Simulation summary

crystal	symmetry	case	functional	remark	result	experimental value
AuI2Br	P-1	-	r²SCAN+rVV10	-	theoretical least direct gap 0.66 eV	-
nickel manganese rhodium oxide (Ni2MnRhO6)	R3, No. 146	-	r²SCAN	-	largest atomic moment 2.43 μB; magnetisation 0.00 T; size of the spin polarisation at Fermi level 100 %; lead of parallel spins over the best other order -51 meV per magnetic atom	-
LuOF	P4/nmm, No. 129	-	HSE	-	theoretical least direct gap 6.50 eV	-
intermetallic Rb2Au2Ga	Cmcm, No. 63	-	r²SCAN	-	density 6.33 g/cm³; cohesive energy 2.44 eV/atom; states at Fermi level 0.56 per eV per atom	-
aluminum vanadium oxide (AlV2O5)	Fdd2, No. 43	-	r²SCAN+U	-	largest altermagnetic splitting 0.57 eV; mean altermagnetic splitting 0.124 eV; lead of the best altermagnetic order over the best other 0.6 meV per magnetic atom	-
U2B3C2	Cmmm	-	r²SCAN	the crystal is unstable	energy given off in reacting with ice 3.12 eV per molecule	-
cobalt ruthenium phosphide (CoRuP)	F-43m, No. 216	-	LDA	-	magnetic moment 0.0 μB per atom	-
intermetallic ScPt2Cd	Fm-3m, No. 225	-	r²SCAN	-	volume 17 Å³ per atom	-
cesium silver cadmium fluoride (CsAgCd2F6)	Pmc2_1, No. 26	-	r²SCAN+rVV10	-	formation energy -2.3 eV per atom	-
barium iron oxide (BaFeO4)	I4_1/amd, No. 141	-	GGA-PBE	-	volume 18 Å³ per atom	BaFeO4 (Pnma): volume = 15.08 Å³/atom (diffraction)
cobalt vanadium oxide (Co2V3O10)	C2/m, No. 12	-	r²SCAN	-	volume 9 Å³ per atom	-
NaCu3Se2	P2/c	-	HSE	-	theoretical least direct gap 1.53 eV; density 4.93 g/cm³; energy above competing phases 41 meV/atom	-
Sr2MnSbO6	I4/mmm, No. 139	-	HSE	-	theoretical band gap 1.2 eV	-
SrBiO2I	I4mm, No. 107	-	r²SCAN+rVV10	-	density 6.71 g/cm³	-
RbOH	Ima2	-	r²SCAN	-	theoretical band gap 4.7 eV	-
neodymium samarium oxide (NdSmO3)	Cmc2_1, No. 36	compare: mixture	RPBE	4f levels left out	band gap in RPBE 3.02 eV	-
lutetium nickel phosphide (LuNi5P3)	Cmcm, No. 63	-	r²SCAN	-	formation energy -0.8 eV per atom	-
cesium actinium selenide (Cs2AcSe2)	R-3m, No. 166	-	r²SCAN+rVV10	-	volume 49 Å³ per atom	-
intermetallic Ba2Mg14Pd3	R-3m, No. 166	-	r²SCAN	-	formation energy -0.3 eV per atom	-
hafnium selenide (Hf9Se)	P-6m2, No. 187	compare: mixture	GGA-PBE	-	band gap in PBE 0.00 eV	-
lithium cobalt fluoride (LiCo2F8)	P-1, No. 2	-	r²SCAN+U	-	magnetic moment 0.0 μB per atom	-
intermetallic YMgAl	P-62m, No. 189	-	HSE	-	theoretical band gap 0.0 eV	-
ScNiBC	P4/nmm, No. 129	-	r²SCAN+rVV10	-	density 4.98 g/cm³; energy above competing phases -57 meV/atom; cohesive energy 6.43 eV/atom; states at Fermi level 0.18 per eV per atom	-
Ti3Sb	P63/mmc	-	r²SCAN	-	volume 18 Å³ per atom	Ti3Sb (Pm-3n): volume = 17.76 Å³/atom (diffraction)